We ran r2SCAN+rVV10 on a neutral W vacancy (site 2 of 2) in TaNbW2S8 in P3m1 (36-atom cell) and found that its mean outward shift of the defect site's first shell of neighbours is 0.049 Å and its largest shift of a host atom is 0.326 Å.

When a neutral Pt-site vacancy (V(Pt)) (next to 6 Se) in Pt3 Se4 in R-3m (Se-rich limit, 28-atom supercell) is calculated with rVV10, the formation energy is 2.31 eV.

We ran rVV10 on Br1 Fe1 O1 in P2/c and found that its lattice constant a is 3.519 Å, its lattice constant b is 8.294 Å and its lattice constant c is 5.050 Å.

We ran SevenNet-0 (machine-learned potential) on a (100) slab of Ba1 Ge2 Mg1 Pt1 in I-4m2 (t_film = 8.8 Å) and found that its surface energy is 0.52 J/m².

When Sc5SbAs3S in Imm2 is calculated with r²SCAN, the mean distance from Sb to its 6 nearest neighbours is 2.845 Å.

We ran DD-RSH-CAM on Bi1 K1 S2 in P-3m1 and found that its computed widest gap near the Fermi level is 2.113 eV and its computed gap between filled and empty levels is 2.113 eV. Experiment gives Bi1 K1 S2 (R-3m) an optical gap of 1.55 eV (at room temperature, by diffuse reflectance, on a powder).

When a (110) slab of ordered Hf0.8Zr0.2Co in P4/mmm (t_film = 8.8 Å) is calculated with HISS, the density of states within about 0.2 eV of the Fermi level is 0.405 states/eV per atom, the spin polarisation near the Fermi level is 22.68 % and the largest spin moment on one atom is 1.766 μB.

When a (0001) slab of Co1 Fe4 Ga2 in R-3m (t_film = 11.6 Å) is calculated with HSE, the computed band gap is 0.00 eV.

When ordered Sn0.5Si0.5O2 in P6_3mc is calculated with HSE (remark: doubtful: the cell and its end members may not have kept one structure), the energy of mixing from SiO2 and SnO2 in the P63/mmc structure is 14.69 meV/atom.

When a neutral Ti-on-Si antisite (Ti(Si)) in Rh2 Si1 Ti1 in I4/mmm (32-atom supercell, referenced to the pure elements) is calculated with HSE (remark: doubtful: it includes the strain energy of another functional's geometry), the formation energy is 1.30 eV.

We ran SevenNet-0 (machine-learned potential) on Co1 Ir1 Nb1 in P6_3/mmc (remark: without LO-TO splitting) and found that its highest zone-center phonon is 128 cm⁻¹.

We ran HSE on a (100) slab of Ta1 Ti3 W4 in Cmm2 (t_film = 4.7 Å) and found that its density of states within about 0.2 eV of the Fermi level is 0.599 states/eV per atom.

We ran GGA-PBEsol on a substitutional Au impurity at the Zn site (Au(Zn)) (site 2 of 2) in Ag1 Ti12 Zn3 in P4/mmm (1 out of 6) and found that its density of states within about 0.4 eV of the Fermi level is 1.330 states/eV per atom.

We ran HSE03 on a (11-20) thin film of As1 C1 Sb2 Zr4 (ca. 7 Å thick, outermost antimony exchanged for tin) and found that its computed band gap is 0.00 eV.

We ran HSE on the (010) surface of Pb5S2SeTe2 in C2/m (8.7 Å film) and found that its computed band gap is 1.65 eV.

When Cd1 Pb1 Sn2 Te4 in Cmmm is calculated with LDA, the computed band gap is 0.00 eV.